According to GGA-PBEsol, the (010) face of RhV4 (C2/m) (film 6.2 angstroms in thickness) has a work function φ of 4.7 eV. According to optB88-vdW, the (11-20) face of AgInSn (R3m) (film 5.0 angstroms in thickness) has a work function φ of 4.2 eV. At the GGA-PBEsol level, Ca3Pd2Sn3 (C2/m) shows a mean atomic volume of 24 Å^3/atom. According to GGA-PBEsol, a neutral yttrium vacancy (V_Y) (next to 3 As, 1 S and 2 Te) in As3S2TeY6 (C2/m) (36-atom supercell, elemental reference states) (remark: doubtful: it relaxed to a cell whose proportions differ from the given one's by over 8%) has an E_f of 2.6 eV. According to GGA-PBEsol, Pd substituting for Cr in Cr2AlC MAX phase (P63/mmc) (1 in 16) has an electronic DOS in a window of about ±0.4 eV centered on the Fermi energy of 0.767 states/eV per atom, a spin polarization near the Fermi level of 2.97 %, a total spin magnetic moment of the cell of 1.834 μB and a maximum atom-resolved spin moment of 0.611 μB. According to LDA, a 2D form of AgF12Ta2 (P-1) (2 layers thick) has a cleavage energy Ecl of 0.3 J/m^2. At the LDA level, the (001) surface of rock-salt InSe (Fm-3m) (8.7 Å film) shows a work function φ of 4.6 eV. Experimentally, InSe (R3m) has a work function of 4.5 eV ((001) face, XPS secondary-electron cutoff). According to r2SCAN+SOC, the (111) face of face-centered cubic Pt (film 9.0 angstroms in thickness) has a work function φ of 5.7 eV. In experiments on it, the work function is 5.7 eV ((111) face, experimental). According to r²SCAN, AlTa2W (P4/mmm) has an electronic DOS in a window of about ±0.2 eV centered on the Fermi energy of 0.491 states/eV per atom and an average electron speed at the Fermi level of 3.871 10⁵ m/s. At the r²SCAN level, Hf substituting for Sc in Sc2InAlN4 (Cmmm) (1 in 8) shows a cell length a of 6.296 Å, a unit cell dimension b of 8.930 Å, a c-axis lattice parameter of 3.127 Å, an average nearest-neighbor distance at the 6-coordinate dopant site of 2.204 Å and a ΔV_atom/V_atom of 0.409 %. At the HSE level, the (11-20) face of BrCa4IN2 (R-3m) (film 3.7 angstroms in thickness) shows a mean NN distance of 2.445 Å, a separation of the film's two opposite outermost atomic planes of 3.081 Å and a min. internuclear distance of 2.207 Å. At the r²SCAN level, AgPt6Zr (P4/mmm) shows a ΔEf of -0.6 eV atom⁻¹. At the optPBE-vdW level, antimony substituting for selenium (Sb_Se) (site 1 of 9) in Hf3SSe9Zr2 (P3m1) (substitution level 1/36) (remark: doubtful: the moment doesn't fit the electron count, so bands are partly filled on this k-mesh) shows a computed electronic gap between occupied and empty levels of 0.000 eV. According to GGA-PBEsol, a neutral Co-on-Ni antisite (site 3 of 3) in RuCo2Ni3Al6 (I4mm) (24-atom cell, from the pure elements) has an E_f of 0.1 eV. According to PBEsol+U, rubidium substituting for cesium (Rb_Cs) in CoCsK2O2 (I4/mmm) (substitution level 1/5) has a total spin magnetic moment of the cell of 10 μB and a maximum atom-resolved spin moment of 1.847 μB. At the optB88-vdW level, arsenic substituting for sulfur (As_S) (site 1 of 3) in monoclinic Ga2S3 (Cc) (substitution level 1/24) (remark: doubtful: it includes the strain energy of another functional's geometry) shows a substitution energy of 2.2 eV. According to HSE, titanium substituting for zirconium (Ti_Zr) in BRh3Zr (Pm-3m) (12.5% Ti doping) has a computed electronic gap between occupied and empty levels of 0.052 eV. According to rVV10, chromium substituting for copper (Cr_Cu) in AuCuF5 (C2/c) (substitution level 1/4) has a cell length a of 6.520 Å, a unit cell dimension b of 8.214 Å, a c-axis lattice parameter of 7.096 Å, an average nearest-neighbor distance at the 4-coordinate dopant site of 1.919 Å and a ΔV_atom/V_atom of -1.902 %. At the GGA-PBEsol level, the (110) face of Au4HfV (P4/mmm) (film 7.4 angstroms in thickness) shows an electronic DOS in a window of about ±0.2 eV centered on the Fermi energy of 0.765 states/eV per atom, a spin polarization near the Fermi level of 21.78 % and a maximum atom-resolved spin moment of 2.058 μB. At the GGA-PBEsol level, the (001) face of Ag8Pd3 (C2/m) (film 9.8 angstroms in thickness) shows an electronic DOS in a window of about ±0.2 eV centered on the Fermi energy of 0.301 states/eV per atom. According to PET-OMat-S (machine-learned potential), BiSbY2Zr2 (Cmcm) has a bulk modulus K of 76 GPa. According to r2SCAN+rVV10, galena (PbS) (Fm-3m) has a median of the energy distribution of optical transitions of 3.295 eV. According to evGW@r2SCAN, BiCa2KO5 (Immm) has a computed band gap Eg of 4.0 eV. According to GAM, the (101) face of Au2In (I4/mcm) (film 13.6 angstroms in thickness) (remark: doubtful: it includes the strain energy of another functional's geometry) has an E_surf of 0.3 J/m^2.